Simulation summary

Formula & Symmetry & System & measured & Functional & Remark & Result \\
\hline
WP & P-6m2 & - & - & PET-OMAD-S (machine-learned potential) & - & E$_{form}$ -0.49 eV/atom \\
SnSi5Ge6 & P3m1 & - & - & SevenNet-l3i5 (machine-learned potential) & - & E$_{form}$ 0.05 eV/atom \\
Ni$_3$Cu$_3$Sn$_2$ intermetallic & Pm & - & - & DFT-PBE & - & electronic DOS in a window of about ±0.2 eV centered on the Fermi energy 0.487 states/eV per atom \\
Co$_5$PdNi$_4$ intermetallic & P3m1 & -0.75% biaxial strain in the (0001) plane & - & SevenNet-0 (machine-learned potential) & - & strain energy E$_s$ 1.589 meV/atom; avg. in-plane stress (+ = tension) -2.987 GPa \\
Ga2AlSb3 & I-4m2 & -3% biaxial strain in the (001) plane, other dimensions held & - & HSE06@PBE & - & calculated minimum vertical band gap 1.451 eV \\
O3-CoNaO$_2$ & R$\bar{3}$m & at 10 GPa & - & DFT-PBE & doubtful & ε(0) 10.1 \\
LiAgB2Ge2 & P-3m1 & - & - & DFT-PBE & - & E$_{form}$ 0.28 eV/atom \\
CCrNTi & Pmmm & +4.5% shear strain between [010] and [001] & - & DFT-PBEsol & - & electronic DOS in a window of about ±0.4 eV centered on the Fermi energy 0.248 states/eV per atom; largest atomic spin magnetic moment 2.048 Bohr magnetons; strain energy E$_s$ 10.71 meV/atom; shear stress σ$_s$ 8.335 GPa \\
AlB$_2$N$_3$ & R32 & at 1 GPa & - & r²SCAN+rVV10 & - & average electron effective mass 0.65 m₀ \\
Ag5PS4Cl2 & Amm2 & +1.12% shear strain between [001] and [100] & - & PBE0@PBE & - & calculated minimum vertical band gap 3.643 eV \\
HfZrN2 & Pmma & -2.4% biaxial strain in the (010) plane & - & DFT-r2SCAN & - & electronic DOS in a window of about ±0.2 eV centered on the Fermi energy 0.230 states/eV per atom; strain energy E$_s$ 27.09 meV/atom; avg. in-plane stress (+ = tension) -15.61 GPa \\
Ga$_2$Li$_2$SSe$_3$ & Cm & +1% biaxial strain in the (001) plane & - & PET-MAD-S 1.6 (machine-learned potential) & - & strain energy E$_s$ 0.827 meV/atom; avg. in-plane stress (+ = tension) 0.569 GPa \\
cotunnite HfO$_2$ & - & +1% biaxial strain in the (010) plane & unstrained HfO2 (P21/c): volume 11.53 Å³/atom (diffraction) & MACE-MPA-0+D3(BJ) (machine-learned potential) & - & mean atomic volume 10.0 A^3/atom \\
mercury zinc sulfide HgZn$_3$S$_4$ & P3m1 & +1.5% biaxial strain in the (0001) plane, other dimensions held & - & DFT-PBE & doubtful & ⟨ε$_∞$⟩ 7.014; directionally averaged long-wavelength refractive index 2.648 \\
ZrTiH2 & Pmm2 & - & - & DFT-PBE & - & calculated bandgap energy 0.00 eV \\
In$_2$NP & P$\bar{4}$m2 & - & - & r²SCAN+rVV10 & - & mean atomic volume 20.1 A^3/atom \\